First-principles data

At the HSE06 level, a (001)-oriented Fe₅Co₆Si surface (Immm) (17.7 Å film) shows a theoretical band gap of 0.00 eV.
According to MS-PBEl, a (112̄0)-oriented RbWCl₆ surface (R3̄m) (14.2 Å film) has a theoretical band gap of 0.00 eV.
According to LDA, a sheet of MgPSe3 (R-3) (1 layer) has a theoretical band gap of 2.06 eV.
At the PBEsol level, NiNbGe₂ (P4/nmm) shows a theoretical band gap of 0.00 eV.
At the HISS level, the (110) surface of Zr3ZnIn2 (P4/mmm) (6.5 Å film) shows a theoretical band gap of 0.00 eV.
At the HSE12s+SOC level, a (112̄0)-oriented FrKCl₂ surface (R3̄m) (11.7 Å film) shows a theoretical band gap of 5.16 eV.
According to r2SCAN+rVV10, a (010)-oriented lutetium pyrosilicate surface (P2₁/c) (10.6 Å film) has a theoretical band gap of 4.56 eV. Experimentally, bulk Lu2Si2O7 (C2/m) has an optical gap of 7.15 eV (10 K, exciton peak in synchrotron VUV luminescence excitation).
According to r²SCAN, a (100)-oriented TiNi₄Cu₃ surface (I4/mmm) (9.1 Å film) has a theoretical band gap of 0.00 eV.
According to HSE06, a (100)-oriented bismuth fluoride surface (Cmcm) (9.5 Å film) has a theoretical band gap of 6.06 eV.
According to HSE06, a (100)-oriented Au₄GaSnSb₂ surface (I4/mmm) (11.2 Å film) has a theoretical band gap of 0.00 eV.
According to HSE06, ordered PuOI₀.₅Cl₀.₅ (P4mm) (remark: doubtful) has a theoretical band gap of 1.59 eV.
According to HSE06, a (100)-oriented GaAlBAs₃ surface (Imm2) (7.5 Å film) has a theoretical band gap of 0.77 eV.
At the LDA level, Cd₃Zn₃S₂Te₄ (Pm) (remark: doubtful: the gap is so narrow that the bands may be crossed or inverted) shows a theoretical band gap of 0.07 eV.
At the HSE06 level, Ba₄As₂O (I4mm) shows a theoretical band gap of 1.30 eV.
According to HSE06+D3(BJ), a sheet of Co2AsTe2 (P63/mmc) (3 layers) has a theoretical band gap of 0.00 eV.
At the HSE06 level, a (311)-oriented chromium metal surface (Im3̄m) (5.5 Å film) shows a theoretical band gap of 0.00 eV. As measured, bulk Cr (bcc, Im-3m) has a band gap of 0 eV (a metal, no gap).
At the PBEsol level, a (112̄0)-oriented Zr₂TiNbN₄ surface (P6̄m2) (6.1 Å film) shows a theoretical band gap of 0.00 eV.
According to HSE06, a (010)-oriented TiCoSi surface (P2₁/m) (5.5 Å film) has a theoretical band gap of 0.00 eV.
According to HSE06, a (100)-oriented Ba₅Sr₄ surface (I4/mmm) (14.3 Å film) has a theoretical band gap of 0.00 eV.
According to r²SCAN, a (010)-oriented dithallium tritelluride surface (C2/c) (6.5 Å film) has a theoretical band gap of 0.91 eV. As measured, bulk Tl2Te3 (C2/c) has a band gap of 0.68 eV.
According to PBEsol, a (001)-oriented Tl₂CdGeS₄ surface (I4̄2m) (16.2 Å film) has a theoretical band gap of 0.00 eV.
According to HSE06, IrRh2Pt (R-3m) has a theoretical band gap of 0.00 eV.
At the PBEsol level, the (110) surface of CoPdZn2 (P4/mmm) (8.2 Å film) shows a theoretical band gap of 0.00 eV.
According to HSE12, a (010)-oriented Eu₂CN₂Cl₂ surface (C2/m) (10.3 Å film) has a theoretical band gap of 3.06 eV.